crystal	symmetry	case	functional	volume [Å³/atom]	observed
ZnGeSiO5	R3m	-	DFT-r2SCAN	12.8	-
O₅Ti₂Y	C2/c	-	r2SCAN+U	12.6	-
CuNi₅SbSe₂	I4mm	-	DFT-r2SCAN	14.3	-
CrO3	Ama2	-	DFT-r2SCAN	14.7	volume 14.71 Å³/atom (diffraction)
S₃Sr₄	P3̄m1	-	DFT-r2SCAN	31.8	-
Co₃Ni₄Pd	R3̄m	-	DFT-r2SCAN	11.3	-
AuInHfO5	C2/m	-	DFT-r2SCAN	15.8	-
CN₃P	Pnma	-	r2SCAN+rVV10	13.7	-
V3Cu4	I4/mmm	-	DFT-r2SCAN	12.5	-
CoSeY₂	Cmcm	-	DFT-r2SCAN	22.8	-
In₂O₆SnZn	Pna2₁	-	r2SCAN+rVV10	12.3	-
Ge₃N₄W	P1̄	-	DFT-r2SCAN	13.3	-
BBiMnY₂	Cmm2	-	r2SCAN+rVV10	21.6	-
NZr₃	P6₃22	-	DFT-r2SCAN	18.3	-
Fe2TiGa	Fm-3m	-	DFT-r2SCAN	13.2	volume 12.54 Å³/atom (diffraction)
GePdY	Imm2	-	DFT-r2SCAN	19.5	-
Co₂MnO₄	P4₁22	-	r2SCAN+U	10.3	-
Cu3FeRh4O9	R3m	-	r2SCAN+U	11.6	-
RhSiYZn	Cmcm	-	DFT-r2SCAN	18.3	-
CFeNb₂	P6₃/mmc	-	DFT-PBEsol	13.0	-
As₄Ba₂La₂Ni	P2₁/m	-	DFT-r2SCAN	30.1	-
Hf₂NiO₆	P2₁2₁2₁	-	r2SCAN+U	11.1	-
NOP	P1̄	spin polarisation off	r2SCAN+rVV10	12.4	-
Cu₄Li₂₂O₁₃	I4/m	-	DFT-r2SCAN	9.0	-